Computed values

Calculations on NbW2Se4S2 (R3m) with r2SCAN+rVV10 yield a volume of 20 Å³/atom.

As measured, MoPt2Si3 (Pmc21) has a volume of 14.57 Å³/atom (293 K, diffraction). With r²SCAN, we obtain for MoPt$_2$Si$_3$ (Pmc2$_1$, No. 26) a volume of 15 Å³/atom.

With r²SCAN, we obtain for Ac$_2$K$_3$O$_6$Sr (C2/m, No. 12) a volume of 20 Å³/atom.

Calculations on HfPt2Cu (P4/mmm) with r²SCAN yield a volume of 16 Å³/atom.

Calculations on AmCuO$_6$Ra$_2$ (I4/mmm, No. 139) with r2SCAN+U yield a volume of 15 Å³/atom.

Calculations on CaCeSe$_4$Tl$_2$ (P2/m, No. 10) with r2SCAN+rVV10 yield a volume of 29 Å³/atom.

With r2SCAN+rVV10, we obtain for La3AlSe2 (Immm) a volume of 30 Å³/atom.

With r²SCAN, we obtain for Cu$_5$La$_2$Ni$_5$ (Pmmm, No. 47) a volume of 15 Å³/atom.

Calculations on chromic arsenate (CrAsO$_4$) (Cmmm, No. 65) with r2SCAN+U yield a volume of 10 Å³/atom.

As measured, Au2InSc (Fm-3m) has a volume of 18.73 Å³/atom (diffraction). With r²SCAN, we obtain for Heusler Au$_2$InSc a volume of 19 Å³/atom.

Calculations on Ni$_3$Pd$_2$Pt$_6$ (P$\bar{1}$, No. 2) with r²SCAN yield a volume of 14 Å³/atom.

With r2SCAN+rVV10, we obtain for Cs3Y2NpTe6 (C2/m) a volume of 40 Å³/atom.

Calculations on Co2GaGe2 (C2/c) with r²SCAN yield a volume of 14 Å³/atom.

With r²SCAN, we obtain for Au$_2$RhTa (I$\bar{4}$m2, No. 119) a volume of 16 Å³/atom.

With r²SCAN, we obtain for AgCaS$_3$Sc (Cmcm, No. 63) a volume of 20 Å³/atom.

Calculations on Nb3Rh2Ir3 (Pmmm) with r²SCAN yield a volume of 15 Å³/atom.